Calculations on a neutral P-on-In antisite (next to 2 P and 2 Sb) in In5AlP4Sb2 (Pmm2) (24-atom cell) with DFT-HSE06 yield a theoretical largest energy gap near the Fermi level of 0.476 eV, a theoretical electronic gap between occupied and empty levels of 0.476 eV, a net spin magnetisation per cell of 0.000 μB and a largest atomic spin magnetic moment of 0.000 μB.
With r²SCAN+rVV10, we obtain for Cr_V in Rb2VAs2 (Ibam, orthorhombic) (1/6 substitution) a theoretical largest energy gap near the Fermi level of 0.266 eV and a theoretical electronic gap between occupied and empty levels of 0.266 eV.
Calculations on Al5PAsSb3 (R3m, rhombohedral) with SCAN yield a theoretical largest energy gap near the Fermi level of 0.697 eV and a theoretical electronic gap between occupied and empty levels of 0.697 eV.
With DFT-HSE06, we obtain for Te_S in Cd2Hg2SSe3 (Pm, monoclinic) (1/4 substitution) a theoretical largest energy gap near the Fermi level of 0.619 eV and a theoretical electronic gap between occupied and empty levels of 0.619 eV.
Calculations on Al_Sn in SnGe6Se3Te4 (Cm, monoclinic) (1/4 substitution) with DFT-HSE06 yield a theoretical largest energy gap near the Fermi level of 0.204 eV and a theoretical electronic gap between occupied and empty levels of 0.000 eV.
With B3PW91, we obtain for neutral Ga_In (next to 1 Ga and 3 Se) in InGa2AlSe4 (P3m1, trigonal) (simulation box of 48 atoms) a theoretical largest energy gap near the Fermi level of 1.946 eV and a theoretical electronic gap between occupied and empty levels of 1.946 eV.
With DFT-HSE06, we obtain for neutral v_Br in Ba2CN2BrI (Cm, monoclinic) (simulation box of 28 atoms) a theoretical largest energy gap near the Fermi level of 3.645 eV, a theoretical electronic gap between occupied and empty levels of 0.717 eV, a net spin magnetisation per cell of 1 μB and a largest atomic spin magnetic moment of 0.027 μB.
Calculations on neutral v_Se (site 3 of 4) in BeCd4SSe4 (R3m, rhombohedral) (simulation box of 40 atoms) with PBE0-1/3+SOC yield a theoretical largest energy gap near the Fermi level of 2.875 eV and a theoretical electronic gap between occupied and empty levels of 2.875 eV.
With DFT-HSE06, we obtain for a neutral Na vacancy (site 1 of 2) in Na2CdSnO4 (P2/m) (32-atom cell) a theoretical largest energy gap near the Fermi level of 2.471 eV, a theoretical electronic gap between occupied and empty levels of 0.039 eV, a net spin magnetisation per cell of 1 μB and a largest atomic spin magnetic moment of 0.144 μB.
Calculations on BeP2 (C2/c) with DFT-HSE06 yield a theoretical largest energy gap near the Fermi level of 1.546 eV and a theoretical electronic gap between occupied and empty levels of 1.546 eV.
Calculations on neutral v_Ga (site 4 of 6) in Ga6Al2N5P3 (Pm, monoclinic) (simulation box of 32 atoms) with DFT-HSE06 yield a theoretical largest energy gap near the Fermi level of 0.350 eV and a theoretical electronic gap between occupied and empty levels of 0.000 eV.
Calculations on neutral v_O in sodium sulphite (Na2SO3) (P-3, trigonal) (simulation box of 36 atoms) with DFT-r2SCAN yield a theoretical largest energy gap near the Fermi level of 3.189 eV and a theoretical electronic gap between occupied and empty levels of 3.189 eV.
Calculations on neutral v_Se in LiCd2AlSe4 (I-4, tetragonal) (simulation box of 40 atoms) with PBEsol0 yield a theoretical largest energy gap near the Fermi level of 3.052 eV and a theoretical electronic gap between occupied and empty levels of 3.052 eV.
Calculations on a neutral Hg vacancy (site 2 of 3) in Hg6S2Se3Te (P-4m2) (24-atom cell) with DFT-HSE06 yield a theoretical largest energy gap near the Fermi level of 0.566 eV and a theoretical electronic gap between occupied and empty levels of 0.566 eV.
With HSE06+D3(BJ), we obtain for neutral Ga_In (site 1 of 3) in In3Ga3SeTe5 (Cm, monoclinic) (simulation box of 36 atoms) a theoretical largest energy gap near the Fermi level of 1.415 eV and a theoretical electronic gap between occupied and empty levels of 1.415 eV.
Calculations on delafossite CuGaO2 (R-3m) with DSH yield a theoretical largest energy gap near the Fermi level of 2.950 eV and a theoretical electronic gap between occupied and empty levels of 2.950 eV. Experimentally, it has a band gap of 2.55 eV (powder, optical absorption).
Calculations on Te_Cl in GdBi2O4Cl (P4/mmm, tetragonal) (1/4 substitution) with DD-PBE0 (remark: doubtful: the run may have ended in a false, metastable or unconverged electronic or spin state) yield a theoretical largest energy gap near the Fermi level of 1.308 eV, a theoretical electronic gap between occupied and empty levels of 0.000 eV and a net spin magnetisation per cell of 28 μB. In experiments on undoped GdBi2O4Cl (P4/mmm), the band gap is 2.34 eV (powder, diffuse reflectance).
Calculations on Pb_Si (site 2 of 4) in 8H-silicon carbide (P63mc, hexagonal) (12.5% Pb doping) with GFN1-xTB (tight binding) yield a theoretical largest energy gap near the Fermi level of 1.399 eV and a theoretical electronic gap between occupied and empty levels of 1.399 eV. In experiments on undoped SiC (8H, P63mc), the band gap is 2.86 eV (indirect, exciton gap).
Calculations on Rb_Sr in SrMgSe2 (R-3m, rhombohedral) (1/7 substitution) with DFT-HSE06 yield a theoretical largest energy gap near the Fermi level of 3.130 eV and a theoretical electronic gap between occupied and empty levels of 0.000 eV.
With r²SCAN+rVV10, we obtain for wurtzite-stannite Cu2HgSiS4 a theoretical largest energy gap near the Fermi level of 0.758 eV and a theoretical electronic gap between occupied and empty levels of 0.758 eV.
With DSH, we obtain for neutral Zn_i in Zn2SnSe4 (P-42m, tetragonal) (simulation box of 28 atoms) a theoretical largest energy gap near the Fermi level of 0.675 eV.
With HSE12s, we obtain for BeSe17 (P1, triclinic) a theoretical largest energy gap near the Fermi level of 0.921 eV and a theoretical electronic gap between occupied and empty levels of 0.921 eV.
With RS-DDH, we obtain for Ge_Sn in Na2CdSnTe4 (I-4, tetragonal) (1/4 substitution) a theoretical largest energy gap near the Fermi level of 2.057 eV and a theoretical electronic gap between occupied and empty levels of 2.057 eV.
With DFT-r2SCAN, we obtain for O_F (site 3 of 6) in a sheet of Nb2AgF12 (1/24 substitution) a theoretical largest energy gap near the Fermi level of 3.139 eV and a theoretical electronic gap between occupied and empty levels of 0.000 eV.
Calculations on a neutral Sn-on-Te antisite (next to 2 Pb and 4 Sn) in SrPb2SnTe4 (P4/mmm) (32-atom cell) with DFT-HSE06 yield a theoretical largest energy gap near the Fermi level of 0.536 eV and a theoretical electronic gap between occupied and empty levels of 0.000 eV.
With M06, we obtain for neutral Al_Y in YGa2AlN4 (Pmm2, orthorhombic) (simulation box of 32 atoms) a theoretical largest energy gap near the Fermi level of 3.688 eV and a theoretical electronic gap between occupied and empty levels of 3.688 eV.
With SCAN+rVV10, we obtain for FrLiPo (P4/nmm, tetragonal) a theoretical largest energy gap near the Fermi level of 1.581 eV and a theoretical electronic gap between occupied and empty levels of 1.581 eV.
With DFT-HSE06, we obtain for neutral Se_S (site 1 of 2) in Cd5S3Se2 (C2, monoclinic) (simulation box of 30 atoms) a theoretical largest energy gap near the Fermi level of 1.792 eV and a theoretical electronic gap between occupied and empty levels of 1.792 eV.
Calculations on Y3O4Cl (Cmcm) with DD-RSH-CAM yield a theoretical largest energy gap near the Fermi level of 7.265 eV and a theoretical electronic gap between occupied and empty levels of 7.265 eV.
Calculations on neutral Zn_Hg in Hg2Zn3S4Se (I-4m2, tetragonal) (simulation box of 30 atoms) with optB88-vdW yield a theoretical largest energy gap near the Fermi level of 0.822 eV and a theoretical electronic gap between occupied and empty levels of 0.822 eV.
With SCAN+rVV10, we obtain for neutral v_Ge in Ag2In2GeSe6 (Cc, monoclinic) (simulation box of 44 atoms) a theoretical largest energy gap near the Fermi level of 0.573 eV and a theoretical electronic gap between occupied and empty levels of 0.573 eV. In experiments on undoped Ag2In2GeSe6 (Cc), the optical gap is 1.55 eV (single crystal, 300 K).
With BLYP, we obtain for Bi_Cd in cadmium indate (CdIn2O4) (I41/amd, tetragonal) (1/4 substitution) a theoretical largest energy gap near the Fermi level of 1.138 eV and a theoretical electronic gap between occupied and empty levels of 0.000 eV.